Computed values

* InGa4As5 (space group I-4m2): GGA-PBEsol (remark: doubtful: the gap is so narrow that the bands may be crossed or inverted) calculated direct band gap 0.142 eV [expt.: Ga0.8In0.2As (alloy, F-43m): band gap = 1.13 eV (film, 300 K, direct; epitaxial single crystal on (100) GaAs, n = 1e17-1e18 cm-3, electroreflectance)]
* BiSb3Se3Te3 (space group R3m), +0.8% isotropic strain within the (001) plane: HSE (remark: doubtful: the step to a band edge, which was taken from another method's bands, may not hold here) calculated direct band gap 0.251 eV
* Ga4Te3Se (space group P3m1), +2% uniaxial strain along [0001]: PBE+D3(BJ) calculated direct band gap 0.425 eV
* smithsonite (zinc(II) carbonate) (space group R-3c): GGA-PBEsol calculated direct band gap 4.541 eV
* HfZrGe2O8 (space group P2), +0.5% isotropic strain within the (100) plane: GLLB-SC calculated direct band gap 6.334 eV
* PbHgSe2 (space group Cm): HSE06@PBE calculated direct band gap 1.452 eV
* double perovskite barium zinc tungstate, uniaxially strained by -1.2% along [110]: HSE06@PBE calculated direct band gap 4.933 eV
* Sr3Ti2SnO9 (space group P4/mmm), -2.4% uniaxial strain along [001]: PBE0 calculated direct band gap 4.455 eV
* WMo3O8 (space group P-6m2): rev-vdW-DF2 calculated direct band gap 1.302 eV
* barium indium niobate (space group P4/mmm): HSE06@PBE calculated direct band gap 3.413 eV
* trigonal elemental selenium: PBE+D3(BJ) calculated direct band gap 0.515 eV [expt.: smallest direct gap = 1.95 eV (at an unstated temperature)]
* SnGeSi4N8 (space group Pm), -1% isotropic strain within the (001) plane: GGA-PBE calculated direct band gap 2.713 eV
* Na3SI (space group R3), on the lattice of Ag3SI: WC calculated direct band gap 2.881 eV
* Al3P2As (space group P3m1), -0.8% isotropic strain within the (0001) plane: GW (G₀W₀@LDA) calculated direct band gap 2.983 eV
* CdZnTe2 (space group R3m), applied [1-100]–[11-20] shear of +3.38%: HSE06@PBE calculated direct band gap 1.440 eV
* Cd2SSe (space group P3m1): HSE calculated direct band gap 1.349 eV
* lead(II) tellurite (space group P2_1/m): r2SCANh calculated direct band gap 3.191 eV
* CsKPtF6 (space group F-43m), uniaxially strained by +3% along [111]: B3LYP calculated direct band gap 5.117 eV
* Al2SeS (space group P-3m1), on the lattice of Ga2SeS: GW (G₀W₀@PBE) calculated direct band gap 3.291 eV
* cubic tin(IV) oxide (space group Pa-3), at 4 GPa: PBEsol+D3 calculated direct band gap 0.664 eV [expt.: SnO2 (P42/mnm) at ambient pressure: band gap = 3.5 eV (approximate)]
* Pb3ZrTi2O9 (space group P4mm), -1.2% isotropic strain within the (100) plane: r²SCAN calculated direct band gap 3.180 eV
* PbSnO2 (space group P4mm), +2.4% isotropic strain within the (001) plane: HSE06@PBE calculated direct band gap 2.436 eV
* cadmium dichloride (space group Pnnm): HSE06@PBE calculated direct band gap 4.047 eV [expt.: CdCl2 (R-3m): band gap = 6.4 eV (single crystal, near-normal-incidence reflectance)]
* Sn5Ge3O8 (space group Imm2), +1.5% isotropic strain within the (001) plane: HSE06@PBE calculated direct band gap 1.318 eV
* cubic double perovskite strontium gallium tantalate, +2% isotropic strain within the (110) plane: GGA-PBE calculated direct band gap 3.872 eV
* α-GeSe (space group Pnma): LDA calculated direct band gap 0.808 eV [expt.: smallest direct gap = 1.15 eV (single crystal, room-temperature absorption)]
* ZrHfO4 (space group Cmmm): GGA-PBE calculated direct band gap 3.505 eV
* WMoSe2Te2 (space group P-6m2), -1.5% biaxial strain in the (0001) plane: PBEsol+D3(BJ) calculated direct band gap 0.745 eV
* rhombohedral perovskite lanthanum aluminium oxide, lattice parameters set to YAlO3 values: r2SCAN+rVV10 calculated direct band gap 4.173 eV [expt.: unstrained LaAlO3 (R-3c): band gap = 5.6 eV (single crystal, optical measurement)]
* Cs2AgBiBr6 (space group Fm-3m), -2.4% biaxial strain in the (001) plane, other dimensions held: r2SCAN+rVV10 calculated direct band gap 2.601 eV [expt.: Cs2AgBiBr6 (Fm-3m): smallest direct gap = 2.5 eV (film, optical absorption)]
* t-zirconium(IV) oxide: GW (G₀W₀@PBE) calculated direct band gap 5.644 eV [expt.: ZrO2 (tetragonal, P42/nmc): smallest direct gap = 5.87 eV (film, nanostructure, 5 nm layers in Al2O3 nanolaminate, Al2O3 absorption subtracted, optical transmission and reflection)]
* SnSiO4 (space group Cmmm): HSE calculated direct band gap 4.269 eV